Relaxed structures from a DFT study of interstitial Pt in HfS2 (P-3m1)

They can include metastable forms and reference structures, such as a clean host or a free molecule. Learned potentials proposed many of the starting structures, and made any amorphous part.

A periodic cell (Hf18PtS36, charge +4), relaxed in r2SCAN+rVV10 with forces of up to 0.11 eV/Å left:
55
Lattice="10.8913 0 0 5.4457 9.4321 0 0 0 11.7602" pbc="T T T"
Hf 5.523 3.263 0.031
Hf 9.114 3.265 0.021
Hf 14.372 6.058 0.044
Hf 3.741 0.151 0.118
Hf 12.737 3.221 0.078
Hf 10.899 6.407 0.119
S 14.774 8.395 0.657
S 5.479 5.44 1.335
S 7.181 8.562 1.264
S 7.322 2.147 1.422
S 10.939 2.122 1.39
S 3.711 2.228 1.506
S 9.084 5.396 1.51
S 11.051 8.57 1.46
S 12.711 5.306 1.582
S 3.55 4.03 4.515
S 7.165 4.051 4.532
S 10.794 4.075 4.525
S 1.73 0.85 4.619
S 5.378 0.918 4.55
S 8.962 0.869 4.589
S 5.354 7.236 4.6
S 8.909 7.265 4.645
S 12.631 7.252 4.584
Hf 3.514 6.065 5.907
Hf 5.366 3.041 6.017
Hf 9.005 3.029 5.991
Hf 12.601 3.033 5.976
Hf 7.153 6.059 5.969
Hf 10.791 6.149 5.982
Hf 12.581 9.321 6.043
Hf 16.227 9.346 5.959
Hf 9.123 9.39 5.974
S 3.541 1.987 7.409
S 7.18 1.985 7.423
S 10.808 1.974 7.412
S 5.327 5.106 7.422
S 8.985 5.109 7.423
S 12.61 5.113 7.407
S 10.782 8.258 7.448
S 14.437 8.165 7.527
S 6.995 8.18 7.679
S 6.127 7.781 9.618
Pt 14.756 8.093 9.878
S 2.109 1.325 10.225
S 9.078 1.401 10.189
S 12.577 7.37 10.224
S 5.442 1.206 10.271
S 3.676 4.215 10.286
S 7.308 4.34 10.348
S 10.96 4.351 10.427
S 9.214 7.475 10.391
Hf 0.24 0.359 11.389
Hf 7.231 0.2 11.574
Hf 7.436 6.394 11.753

A periodic cell (Hf18PtS36, charge +2), relaxed in r2SCAN+rVV10:
55
Lattice="10.8913 0 0 5.4457 9.4321 0 0 0 11.7602" pbc="T T T"
Hf 16.154 9.342 0.003
Hf 5.188 2.994 0.062
Hf 8.838 3.046 0.051
Hf 8.833 9.335 0.098
Hf 12.416 9.334 0.076
S 10.665 1.992 1.446
S 12.415 5.109 1.361
S 8.837 5.163 1.445
S 3.365 2.03 1.479
S 7.014 1.996 1.487
S 5.156 5.21 1.498
S 10.659 8.249 1.483
S 14.32 8.198 1.516
S 7.016 8.277 1.49
Pt 14.462 6.268 2.942
S 1.933 1.117 4.441
S 5.589 1.116 4.401
S 9.236 1.084 4.409
S 3.724 4.345 4.372
S 7.386 4.295 4.401
S 11.032 4.267 4.4
S 12.886 7.336 4.389
S 9.209 7.383 4.442
S 5.631 7.436 4.526
Hf 3.763 0.069 5.835
Hf 7.413 0.122 5.828
Hf 5.631 3.212 5.811
Hf 9.212 3.213 5.788
Hf 0.152 0.074 5.921
Hf 1.891 3.196 5.887
Hf 10.984 6.315 5.896
Hf 7.41 6.372 5.912
Hf 3.796 6.378 6.016
S 3.78 2.214 7.222
S 11.075 8.438 7.233
S 7.398 2.17 7.259
S 11.002 2.198 7.302
S 5.599 5.263 7.327
S 9.225 5.265 7.304
S 12.833 5.301 7.322
S 7.436 8.47 7.334
S 14.631 8.491 7.334
S 1.596 0.914 10.346
S 3.413 4.05 10.313
S 10.61 4.074 10.313
S 5.212 7.242 10.323
S 8.822 7.281 10.344
S 12.442 7.284 10.314
S 5.202 0.943 10.388
S 8.824 0.899 10.427
S 6.971 4.106 10.415
Hf 14.246 6.169 11.625
Hf 12.447 3.036 11.73
Hf 10.637 6.172 11.733
Hf 7.062 6.231 11.752

A periodic cell (Hf36PtS72, charge +2), relaxed in r2SCAN+rVV10:
109
Lattice="10.8913 -6.2881 -5.8801 0 12.5762 -5.8801 10.8913 6.2881 5.8801" pbc="T T T"
S 3.645 10.599 -7.409
S 10.89 -2.09 -7.33
S 9.049 1.059 -7.28
S 12.699 1.053 -7.325
S 7.254 4.162 -7.282
S 10.874 4.182 -7.307
S 14.522 4.196 -7.322
S 5.449 7.328 -7.329
S 9.077 7.324 -7.325
S 12.71 7.334 -7.32
S 16.339 7.337 -7.313
S 7.285 10.527 -7.322
S 10.904 10.474 -7.33
S 14.526 10.482 -7.311
S 18.139 10.492 -7.329
Hf 9.081 -3.142 -5.886
Hf 10.899 0.011 -5.882
Hf 12.715 3.152 -5.889
Hf 16.331 3.157 -5.882
Hf 3.633 6.287 -5.881
Hf 7.272 6.287 -5.883
Hf 10.903 6.288 -5.888
Hf 14.523 6.289 -5.882
Hf 18.144 6.288 -5.875
Hf 5.526 9.43 -5.931
Hf 9.109 9.433 -5.906
Hf 12.715 9.421 -5.882
Hf 16.332 9.426 -5.877
Hf 10.896 12.567 -5.883
Hf 14.505 12.551 -5.857
Hf 18.149 12.566 -5.878
Hf 7.285 0.036 -5.836
Hf 5.492 3.144 -5.834
Hf 9.1 3.161 -5.83
Hf 7.308 12.594 -5.806
Hf 3.699 12.617 -5.74
S 10.955 -4.223 -4.54
S 12.722 -1.06 -4.47
S 14.52 2.096 -4.454
S 12.706 5.238 -4.45
S 7.259 8.401 -4.473
S 10.889 8.381 -4.453
S 18.171 8.395 -4.457
S 3.636 8.458 -4.544
S 1.813 11.528 -4.478
S 19.998 11.519 -4.481
S 9.086 -1.055 -4.436
S 7.265 2.096 -4.385
S 10.906 2.085 -4.436
S 16.336 5.243 -4.444
S 5.446 5.252 -4.436
S 9.075 5.26 -4.434
S 14.525 8.38 -4.443
S 5.47 11.49 -4.415
S 9.115 11.504 -4.425
S 12.706 11.516 -4.435
S 16.347 11.523 -4.438
Pt 3.631 0 -2.942
S 1.925 1.004 -1.523
S 12.711 1.002 -1.461
S 10.852 4.169 -1.5
S 14.546 4.154 -1.473
S 9.04 7.36 -1.458
S 12.684 7.375 -1.469
S 10.89 16.769 -1.499
S 9.072 1.038 -1.419
S 16.326 1.059 -1.412
S 19.959 1.056 -1.449
S 3.68 4.191 -1.441
S 7.248 4.196 -1.416
S 5.449 7.35 -1.448
S 16.342 7.338 -1.407
S 7.266 10.484 -1.43
S 10.896 10.464 -1.411
S 9.08 13.606 -1.449
S 12.71 13.612 -1.446
S 5.533 1.104 -1.326
S 18.09 4.226 -1.346
S 14.519 10.407 -1.339
Hf 12.671 3.11 -0.08
Hf 14.456 6.247 -0.146
Hf 10.846 6.271 -0.077
Hf 9.052 15.707 -0.054
Hf 9.079 3.145 -0.002
Hf 16.307 3.074 0.044
Hf 1.853 3.214 -0.047
Hf 3.65 6.314 -0.026
Hf 7.259 6.298 0
Hf 9.046 9.431 0.023
Hf 12.628 9.435 0.048
Hf 10.883 12.577 0.001
Hf 12.662 15.72 -0.049
Hf 5.486 3.18 0.076
S 12.623 5.186 1.322
S 10.906 2.093 1.412
S 14.475 2.098 1.436
S 18.16 2.09 1.445
S 9.084 5.251 1.416
S 10.87 8.337 1.439
S 7.251 8.391 1.447
S 9.079 11.539 1.442
S 12.706 11.537 1.445
S 10.899 14.703 1.398
S 3.609 2.134 1.469
S 7.301 2.12 1.496
S 5.444 5.286 1.459
S 16.229 5.284 1.519
S 14.51 8.265 1.525
Hf 10.869 6.251 5.833

A periodic cell (Hf18PtS36, charge +4), relaxed in HSE06 with forces of up to 0.11 eV/Å left:
55
Lattice="10.8913 0 0 5.4457 9.4321 0 0 0 11.7602" pbc="T T T"
Hf 3.691 0.055 0.052
Hf 7.235 0.054 0.051
Hf 1.893 3.172 0.055
Hf 9.017 3.167 0.055
Hf 3.66 6.249 0.061
Hf 7.248 6.241 0.054
Hf 10.895 6.304 0.107
Hf 5.454 3.156 0.173
S 10.898 1.946 1.483
S 3.618 2.088 1.54
S 7.297 2.088 1.54
S 9.058 5.239 1.493
S 12.734 5.244 1.497
S 5.459 5.284 1.542
S 10.903 8.422 1.5
S 7.123 8.483 1.48
S 14.669 8.477 1.492
Pt 10.894 0.02 2.933
S 10.884 4.189 4.323
S 9.041 7.381 4.328
S 12.728 7.376 4.327
S 1.672 0.997 4.375
S 9.217 0.99 4.386
S 5.44 1.059 4.373
S 3.601 4.231 4.361
S 7.284 4.232 4.372
S 5.443 7.528 4.384
Hf 10.888 6.314 5.695
Hf 5.439 3.184 5.758
Hf 9.094 3.232 5.81
Hf 12.684 3.225 5.803
Hf 7.322 6.301 5.812
Hf 14.453 6.294 5.813
Hf 9.105 9.417 5.816
Hf 12.652 9.412 5.813
Hf 10.875 0.024 6.199
S 3.584 2.107 7.165
S 7.293 2.097 7.162
S 5.438 5.325 7.163
S 9.11 5.287 7.225
S 12.661 5.286 7.217
S 10.885 8.367 7.22
S 10.895 2.218 7.331
S 7.336 8.368 7.331
S 14.436 8.362 7.332
S 1.907 1.106 10.295
S 9.002 1.101 10.293
S 5.449 7.256 10.293
S 5.456 1.105 10.406
S 3.681 4.186 10.411
S 7.231 4.185 10.402
S 10.905 4.152 10.472
S 9.041 7.377 10.456
S 12.758 7.366 10.461
Hf 0.019 0.015 11.428

A periodic cell (Hf18PtS36, charge +3, net moment 1 μB), relaxed in HSE06:
55
Lattice="10.8913 0 0 5.4457 9.4321 0 0 0 11.7602" pbc="T T T"
Hf 9.061 3.243 0.008
Hf 12.744 3.248 0.007
Hf 3.664 6.317 0.035
Hf 7.247 6.309 0.03
Hf 3.684 0.12 0.059
Hf 7.243 0.118 0.056
Hf 5.458 3.223 0.125
Hf 10.9 6.367 0.07
S 10.9 2.113 1.414
S 3.609 2.18 1.5
S 7.307 2.176 1.501
S 5.458 5.337 1.516
S 9.067 5.309 1.465
S 12.733 5.311 1.469
S 7.151 8.521 1.49
S 10.904 8.474 1.49
S 14.649 8.515 1.498
Pt 10.893 0.02 2.933
S 10.883 4.135 4.349
S 1.692 0.958 4.368
S 5.437 0.997 4.376
S 9.19 0.951 4.375
S 3.607 4.162 4.398
S 7.274 4.164 4.402
S 9.035 7.296 4.365
S 12.732 7.293 4.365
S 5.441 7.359 4.452
Hf 10.884 6.249 5.741
Hf 5.441 3.105 5.796
Hf 9.094 3.163 5.836
Hf 12.677 3.156 5.832
Hf 9.097 9.354 5.81
Hf 12.658 9.352 5.807
Hf 3.596 6.225 5.859
Hf 7.28 6.231 5.858
Hf 5.429 9.376 6.122
S 3.581 2.03 7.188
S 7.296 2.022 7.188
S 5.438 5.199 7.248
S 10.883 8.321 7.229
S 10.889 2.115 7.332
S 9.108 5.209 7.259
S 12.66 5.21 7.253
S 7.323 8.327 7.331
S 14.445 8.322 7.331
S 9.017 1.146 10.296
S 1.896 1.15 10.296
S 5.453 7.357 10.296
S 5.457 1.152 10.396
S 3.682 4.263 10.374
S 7.234 4.263 10.367
S 10.903 4.273 10.377
S 9.045 7.45 10.438
S 12.759 7.442 10.439
Hf 10.912 0.097 11.504

A periodic cell (Hf18PtS36, charge +2), relaxed in HSE06:
55
Lattice="10.8913 0 0 5.4457 9.4321 0 0 0 11.7602" pbc="T T T"
Hf 14.553 6.42 0
Hf 10.897 6.477 0.032
Hf 3.671 0.224 0.072
Hf 7.249 0.224 0.069
Hf 5.456 3.324 0.086
S 10.898 2.346 1.332
S 9.072 5.41 1.426
S 12.723 5.412 1.427
S 3.598 2.305 1.466
S 7.31 2.303 1.466
S 5.456 5.433 1.482
S 7.167 8.59 1.507
S 10.903 8.565 1.484
S 14.634 8.581 1.509
Pt 0.002 0.002 2.936
S 9.174 0.848 4.365
S 1.707 0.857 4.363
S 5.438 0.869 4.391
S 3.615 4.024 4.448
S 7.271 4.025 4.449
S 10.886 4.004 4.388
S 9.031 7.134 4.406
S 12.74 7.13 4.408
S 5.445 7.089 4.542
Hf 5.443 2.959 5.842
Hf 10.882 6.11 5.786
Hf 9.089 9.211 5.803
Hf 12.673 9.211 5.801
Hf 1.785 3.015 5.874
Hf 9.099 3.021 5.878
Hf 3.623 6.08 5.93
Hf 7.257 6.079 5.93
Hf 5.434 9.201 6.023
S 3.583 1.873 7.214
S 7.299 1.868 7.215
S 10.886 8.202 7.237
S 10.889 1.925 7.319
S 5.442 5.008 7.341
S 9.123 5.057 7.309
S 12.649 5.06 7.302
S 7.31 8.216 7.332
S 14.461 8.215 7.332
S 1.882 1.221 10.303
S 9.029 1.22 10.304
S 3.691 4.377 10.331
S 7.217 4.378 10.326
S 10.901 4.429 10.292
S 5.453 7.508 10.318
S 5.455 1.233 10.394
S 9.043 7.569 10.417
S 12.756 7.563 10.419
Hf 10.908 0.236 11.609
Hf 9.087 3.358 11.704
Hf 12.718 3.357 11.704
Hf 7.247 6.415 11.756

A periodic cell (Hf18PtS36, charge +1, net moment 1 μB), relaxed in HSE06:
55
Lattice="10.8913 0 0 5.4457 9.4321 0 0 0 11.7602" pbc="T T T"
Hf 3.646 0.146 0.042
Hf 7.251 0.141 0.044
Hf 5.453 3.265 0.042
Hf 10.896 6.412 0.002
S 3.613 2.232 1.45
S 7.292 2.232 1.447
S 10.895 2.274 1.377
S 9.08 5.36 1.428
S 12.715 5.357 1.426
S 5.454 5.368 1.453
S 7.228 8.506 1.474
S 10.895 8.498 1.458
S 14.578 8.509 1.47
Pt 0.002 0.002 2.937
S 1.763 0.927 4.403
S 5.447 0.938 4.415
S 9.112 0.929 4.399
S 3.625 4.079 4.447
S 7.26 4.076 4.446
S 10.887 4.068 4.42
S 9.049 7.203 4.427
S 12.729 7.204 4.423
S 5.446 7.161 4.496
Hf 10.89 6.172 5.831
Hf 9.09 9.296 5.83
Hf 12.694 9.289 5.831
Hf 5.444 3.024 5.871
Hf 1.807 3.054 5.876
Hf 9.081 3.051 5.876
Hf 7.254 6.145 5.905
Hf 3.628 6.153 5.903
Hf 5.437 9.281 5.967
S 3.608 1.954 7.265
S 7.277 1.951 7.264
S 10.889 1.98 7.31
S 5.441 5.095 7.334
S 9.104 5.12 7.306
S 12.679 5.121 7.306
S 7.287 8.273 7.315
S 10.888 8.271 7.268
S 14.488 8.268 7.324
S 1.853 1.168 10.31
S 9.055 1.163 10.318
S 3.663 4.315 10.328
S 7.238 4.316 10.326
S 10.899 4.341 10.299
S 5.452 7.456 10.323
S 5.453 1.165 10.367
S 9.063 7.485 10.369
S 12.733 7.482 10.369
Hf 10.905 0.154 11.666
Hf 9.086 3.291 11.729
Hf 12.712 3.283 11.73
Hf 7.26 6.384 11.758
Hf 14.534 6.382 11.758

A periodic cell (Hf18PtS36), relaxed in HSE06:
55
Lattice="10.8913 0 0 5.4457 9.4321 0 0 0 11.7602" pbc="T T T"
Hf 0.024 0.016 0.079
Hf 3.597 0.016 0.062
Hf 1.811 3.112 0.053
S 7.258 2.125 1.363
S 5.468 5.226 1.362
S 9.05 5.228 1.366
S 12.702 5.244 1.437
S 10.892 8.381 1.437
S 14.517 8.384 1.448
S 3.757 2.179 1.455
S 10.757 2.211 1.466
S 7.285 8.213 1.471
Pt 1.792 1.041 2.113
S 12.714 7.337 4.438
S 1.821 1.049 4.528
S 5.435 1.044 4.462
S 9.094 1.039 4.459
S 3.621 4.181 4.465
S 7.264 4.189 4.454
S 10.911 4.182 4.467
S 5.449 7.353 4.463
S 9.077 7.352 4.468
Hf 7.264 -0.001 5.866
Hf 5.452 3.145 5.891
Hf 9.079 3.142 5.886
Hf 3.634 6.286 5.87
Hf 7.261 6.284 5.888
Hf 10.901 6.291 5.869
Hf 9.11 9.418 5.949
Hf 16.308 9.414 5.946
Hf 12.712 3.175 5.954
S 3.643 2.1 7.345
S 7.265 2.086 7.312
S 10.888 2.097 7.341
S 5.441 5.242 7.314
S 9.086 5.242 7.307
S 12.711 5.269 7.334
S 7.265 8.378 7.337
S 10.921 8.37 7.332
S 14.5 8.369 7.33
S 7.263 4.199 10.227
S 1.809 1.044 10.326
S 5.428 1.01 10.313
S 9.103 1.007 10.321
S 3.591 4.2 10.311
S 10.927 4.194 10.305
S 12.703 7.337 10.325
S 5.421 7.385 10.321
S 9.095 7.374 10.308
Hf 5.447 3.143 11.661
Hf 9.067 3.144 11.655
Hf 7.257 6.284 11.651
Hf 10.878 6.281 11.747
Hf 7.257 0.001 11.751
Hf 3.629 6.286 11.751

A periodic cell (Hf18PtS36, charge +2, net moment 2 μB), relaxed in HSE06:
55
Lattice="10.8913 0 0 5.4457 9.4321 0 0 0 11.7602" pbc="T T T"
Hf 3.654 0.006 0.009
Hf 7.231 0.005 0.01
Hf 9.039 3.146 0.01
Hf 1.839 3.151 0.009
Hf 3.629 6.25 0.011
Hf 7.247 6.246 0.01
Hf 10.883 6.273 0.029
Hf 5.439 3.132 0.075
S 10.885 2.026 1.442
S 7.204 8.403 1.443
S 14.566 8.402 1.448
S 3.605 2.074 1.47
S 7.274 2.074 1.472
S 5.439 5.247 1.473
S 9.057 5.225 1.451
S 12.708 5.229 1.452
S 10.886 8.376 1.452
Pt 16.324 9.423 2.933
S 1.746 1.013 4.418
S 5.426 1.038 4.413
S 9.108 1.011 4.423
S 3.604 4.185 4.413
S 7.255 4.189 4.414
S 10.872 4.167 4.393
S 9.038 7.341 4.394
S 12.707 7.34 4.396
S 5.428 7.389 4.424
Hf 5.429 3.141 5.837
Hf 10.873 6.283 5.792
Hf 9.065 3.168 5.856
Hf 12.683 3.164 5.855
Hf 7.273 6.268 5.856
Hf 14.473 6.263 5.857
Hf 9.081 9.409 5.856
Hf 12.657 9.408 5.857
Hf 16.315 9.426 6.056
S 3.595 2.082 7.256
S 7.26 2.08 7.258
S 10.875 2.135 7.335
S 9.079 5.244 7.278
S 12.666 5.242 7.275
S 5.427 5.255 7.259
S 7.283 8.356 7.332
S 10.871 8.355 7.276
S 14.463 8.354 7.327
S 1.849 1.06 10.297
S 9.029 1.058 10.295
S 7.234 4.17 10.348
S 5.437 7.28 10.291
S 5.441 1.059 10.35
S 3.646 4.172 10.351
S 10.885 4.16 10.368
S 9.052 7.335 10.369
S 12.717 7.332 10.37
Hf 5.443 9.421 11.57

A periodic cell (Hf18PtS36, charge +4), relaxed in DD-RSH-CAM with forces of up to 0.12 eV/Å left:
55
Lattice="10.8913 0 0 5.4457 9.4321 0 0 0 11.7602" pbc="T T T"
Hf 3.692 0.052 0.052
Hf 7.235 0.052 0.051
Hf 1.891 3.173 0.056
Hf 9.018 3.168 0.055
Hf 3.659 6.249 0.062
Hf 7.25 6.242 0.054
Hf 10.895 6.303 0.106
Hf 5.454 3.156 0.177
S 10.898 1.939 1.481
S 3.615 2.087 1.542
S 7.3 2.086 1.543
S 9.059 5.239 1.496
S 12.733 5.245 1.501
S 5.46 5.287 1.545
S 10.903 8.421 1.503
S 7.118 8.486 1.476
S 14.674 8.48 1.488
Pt 10.894 0.02 2.933
S 10.884 4.186 4.32
S 9.039 7.384 4.325
S 12.731 7.379 4.324
S 1.667 0.994 4.379
S 9.222 0.987 4.39
S 5.439 1.06 4.37
S 3.603 4.23 4.358
S 7.283 4.232 4.369
S 5.443 7.534 4.386
Hf 10.888 6.315 5.69
Hf 5.439 3.184 5.76
Hf 9.093 3.231 5.81
Hf 12.686 3.224 5.803
Hf 7.321 6.301 5.812
Hf 14.454 6.293 5.812
Hf 9.105 9.42 5.816
Hf 12.651 9.415 5.812
Hf 10.875 0.024 6.212
S 3.585 2.108 7.17
S 7.292 2.098 7.168
S 5.438 5.325 7.167
S 9.111 5.287 7.225
S 12.66 5.287 7.217
S 10.885 8.366 7.22
S 10.895 2.224 7.335
S 7.341 8.366 7.335
S 14.43 8.359 7.335
S 1.912 1.109 10.291
S 8.997 1.103 10.289
S 5.449 7.25 10.288
S 5.456 1.106 10.406
S 3.682 4.185 10.411
S 7.23 4.184 10.401
S 10.905 4.152 10.468
S 9.041 7.376 10.451
S 12.758 7.365 10.457
Hf 0.019 0.015 11.414

A periodic cell (Hf18PtS36, charge +3, net moment 1 μB), relaxed in DD-RSH-CAM:
55
Lattice="10.8913 0 0 5.4457 9.4321 0 0 0 11.7602" pbc="T T T"
Hf 9.061 3.245 0.004
Hf 12.743 3.251 0.002
Hf 3.662 6.319 0.034
Hf 7.249 6.311 0.029
Hf 3.684 0.12 0.058
Hf 7.244 0.118 0.055
Hf 5.458 3.224 0.127
Hf 10.9 6.368 0.068
S 10.9 2.112 1.406
S 3.605 2.182 1.502
S 7.309 2.178 1.503
S 5.458 5.341 1.518
S 9.068 5.309 1.466
S 12.732 5.312 1.47
S 7.145 8.526 1.483
S 10.904 8.475 1.492
S 14.654 8.519 1.492
Pt 10.893 0.02 2.933
S 10.884 4.131 4.348
S 9.196 0.947 4.382
S 1.686 0.954 4.374
S 5.437 0.997 4.373
S 3.608 4.161 4.396
S 7.273 4.162 4.401
S 9.032 7.295 4.364
S 12.736 7.292 4.363
S 5.44 7.36 4.46
Hf 10.885 6.248 5.738
Hf 5.44 3.103 5.798
Hf 9.093 3.16 5.837
Hf 12.679 3.154 5.833
Hf 9.098 9.355 5.811
Hf 12.658 9.352 5.808
Hf 3.597 6.223 5.864
Hf 7.278 6.227 5.863
Hf 5.429 9.373 6.14
S 3.582 2.029 7.194
S 7.295 2.021 7.194
S 10.884 8.319 7.232
S 10.889 2.119 7.339
S 5.437 5.195 7.257
S 9.111 5.208 7.262
S 12.658 5.208 7.257
S 7.33 8.323 7.34
S 14.439 8.319 7.341
S 9.011 1.15 10.286
S 1.902 1.153 10.286
S 5.452 7.353 10.289
S 5.457 1.154 10.394
S 3.684 4.263 10.371
S 7.231 4.264 10.363
S 10.902 4.276 10.369
S 12.758 7.444 10.433
S 9.046 7.451 10.432
Hf 10.911 0.1 11.486

A periodic cell (Hf18PtS36, charge +2), relaxed in DD-RSH-CAM:
55
Lattice="10.8913 0 0 5.4457 9.4321 0 0 0 11.7602" pbc="T T T"
Hf 10.898 6.478 0.03
Hf 3.67 0.224 0.071
Hf 7.25 0.224 0.068
Hf 5.455 3.325 0.088
S 10.898 2.345 1.327
S 9.072 5.41 1.426
S 12.724 5.412 1.428
S 3.595 2.307 1.468
S 7.313 2.305 1.468
S 5.456 5.436 1.484
S 7.164 8.594 1.502
S 10.903 8.566 1.486
S 14.637 8.584 1.504
Pt 0.002 0.002 2.936
S 9.177 0.844 4.37
S 1.703 0.852 4.368
S 5.438 0.868 4.388
S 3.615 4.025 4.447
S 7.271 4.025 4.449
S 10.886 4.001 4.386
S 9.029 7.132 4.404
S 12.743 7.128 4.406
S 5.445 7.09 4.547
Hf 5.443 2.957 5.843
Hf 10.883 6.109 5.785
Hf 9.089 9.212 5.804
Hf 12.674 9.211 5.802
Hf 1.786 3.013 5.875
Hf 9.098 3.017 5.879
Hf 3.623 6.079 5.936
Hf 7.258 6.078 5.936
Hf 5.433 9.2 6.037
S 3.585 1.873 7.22
S 7.298 1.867 7.221
S 10.886 8.201 7.239
S 10.889 1.928 7.328
S 5.442 5.006 7.348
S 9.126 5.055 7.314
S 12.647 5.059 7.307
S 7.315 8.216 7.34
S 14.455 8.214 7.341
S 1.887 1.223 10.294
S 9.024 1.221 10.294
S 3.693 4.378 10.326
S 7.214 4.379 10.322
S 10.901 4.43 10.286
S 5.453 7.506 10.309
S 5.455 1.235 10.392
S 9.045 7.57 10.412
S 12.755 7.563 10.413
Hf 10.907 0.237 11.596
Hf 9.086 3.359 11.698
Hf 12.719 3.358 11.698
Hf 7.247 6.418 11.755
Hf 14.552 6.423 11.759

A periodic cell (Hf18PtS36, charge +1, net moment 1 μB), relaxed in DD-RSH-CAM:
55
Lattice="10.8913 0 0 5.4457 9.4321 0 0 0 11.7602" pbc="T T T"
Hf 3.647 0.145 0.037
Hf 7.251 0.139 0.038
Hf 5.452 3.264 0.042
Hf 10.897 6.412 0
S 3.611 2.232 1.45
S 7.293 2.232 1.447
S 10.895 2.275 1.372
S 9.079 5.358 1.426
S 12.717 5.356 1.425
S 5.454 5.37 1.452
S 7.232 8.506 1.464
S 10.895 8.499 1.458
S 14.575 8.51 1.459
Pt 0.002 0.002 2.937
S 1.766 0.926 4.415
S 5.447 0.937 4.415
S 9.109 0.93 4.409
S 3.624 4.08 4.448
S 7.262 4.077 4.448
S 10.887 4.066 4.422
S 9.048 7.204 4.427
S 12.731 7.205 4.423
S 5.446 7.16 4.501
Hf 10.89 6.173 5.832
Hf 9.09 9.297 5.835
Hf 12.694 9.291 5.837
Hf 5.444 3.025 5.873
Hf 9.08 3.05 5.882
Hf 1.808 3.052 5.882
Hf 7.255 6.147 5.912
Hf 3.627 6.153 5.91
Hf 5.436 9.282 5.975
S 3.611 1.955 7.274
S 7.274 1.952 7.274
S 10.889 1.981 7.321
S 5.441 5.095 7.341
S 9.106 5.121 7.313
S 12.677 5.122 7.313
S 7.288 8.275 7.324
S 10.889 8.269 7.275
S 14.486 8.268 7.333
S 1.855 1.167 10.3
S 9.053 1.161 10.309
S 3.664 4.314 10.321
S 7.236 4.315 10.32
S 10.899 4.34 10.293
S 5.452 7.455 10.312
S 5.452 1.167 10.36
S 9.066 7.483 10.36
S 12.73 7.48 10.36
Hf 10.905 0.153 11.659
Hf 9.085 3.289 11.722
Hf 12.713 3.283 11.724
Hf 7.26 6.386 11.751
Hf 14.534 6.384 11.752

A periodic cell (Hf18PtS36), relaxed in DD-RSH-CAM:
55
Lattice="10.8913 0 0 5.4457 9.4321 0 0 0 11.7602" pbc="T T T"
Hf 0.022 0.015 0.079
Hf 3.599 0.015 0.062
Hf 1.811 3.114 0.053
S 7.258 2.128 1.363
S 5.47 5.225 1.361
S 9.048 5.227 1.364
S 12.702 5.245 1.44
S 10.893 8.381 1.441
S 3.758 2.18 1.453
S 10.756 2.212 1.463
S 7.285 8.212 1.469
S 14.516 8.384 1.451
Pt 1.791 1.041 2.12
S 12.714 7.337 4.435
S 1.821 1.048 4.538
S 5.432 1.042 4.461
S 9.097 1.038 4.458
S 3.619 4.179 4.463
S 7.264 4.189 4.451
S 10.913 4.181 4.466
S 5.449 7.356 4.461
S 9.077 7.355 4.466
Hf 7.264 0 5.866
Hf 5.451 3.144 5.891
Hf 9.079 3.141 5.886
Hf 3.634 6.285 5.869
Hf 7.261 6.285 5.888
Hf 10.9 6.291 5.869
Hf 12.712 3.173 5.96
Hf 9.108 9.419 5.955
Hf 16.31 9.415 5.952
S 7.265 2.086 7.315
S 10.885 2.099 7.349
S 5.441 5.241 7.317
S 9.085 5.242 7.31
S 12.712 5.271 7.338
S 7.265 8.374 7.346
S 10.923 8.37 7.336
S 14.499 8.369 7.335
S 3.646 2.102 7.353
S 7.263 4.199 10.218
S 1.809 1.044 10.328
S 5.427 1.007 10.308
S 9.103 1.003 10.315
S 3.588 4.201 10.306
S 10.93 4.195 10.3
S 12.703 7.337 10.322
S 5.418 7.387 10.316
S 9.097 7.376 10.303
Hf 9.067 3.143 11.648
Hf 7.256 6.284 11.645
Hf 5.447 3.143 11.656
Hf 10.878 6.282 11.746
Hf 7.257 0.002 11.751
Hf 3.629 6.285 11.751

A periodic cell (Hf18PtS36, charge +2, net moment 2 μB), relaxed in DD-RSH-CAM:
55
Lattice="10.8913 0 0 5.4457 9.4321 0 0 0 11.7602" pbc="T T T"
Hf 3.649 0.012 0.004
Hf 7.234 0.009 0.004
Hf 1.843 3.142 0.004
Hf 9.035 3.14 0.006
Hf 3.63 6.247 0.005
Hf 7.246 6.244 0.004
Hf 10.884 6.276 0.026
Hf 5.439 3.134 0.075
S 10.884 2.027 1.435
S 9.058 5.222 1.444
S 12.71 5.223 1.446
S 7.202 8.4 1.43
S 10.885 8.384 1.444
S 14.568 8.401 1.434
S 3.611 2.076 1.471
S 7.269 2.074 1.471
S 5.44 5.248 1.47
Pt 16.324 9.423 2.933
S 1.744 1.013 4.432
S 5.427 1.029 4.422
S 9.11 1.014 4.435
S 3.602 4.192 4.42
S 7.253 4.193 4.422
S 10.872 4.166 4.396
S 9.043 7.34 4.395
S 12.701 7.338 4.394
S 5.428 7.386 4.431
Hf 5.428 3.138 5.84
Hf 10.873 6.281 5.791
Hf 9.066 3.171 5.862
Hf 12.682 3.168 5.861
Hf 7.276 6.275 5.86
Hf 14.469 6.273 5.862
Hf 9.078 9.405 5.862
Hf 12.663 9.401 5.863
Hf 16.313 9.42 6.072
S 3.593 2.08 7.259
S 7.261 2.076 7.26
S 10.875 2.134 7.341
S 9.08 5.247 7.282
S 12.666 5.247 7.279
S 5.426 5.257 7.255
S 7.284 8.358 7.345
S 10.872 8.352 7.279
S 14.462 8.354 7.347
S 1.849 1.059 10.28
S 5.439 1.062 10.347
S 9.029 1.057 10.282
S 3.647 4.168 10.347
S 7.232 4.168 10.344
S 5.437 7.28 10.286
S 10.886 4.157 10.371
S 9.05 7.338 10.367
S 12.719 7.334 10.367
Hf 5.445 9.426 11.554
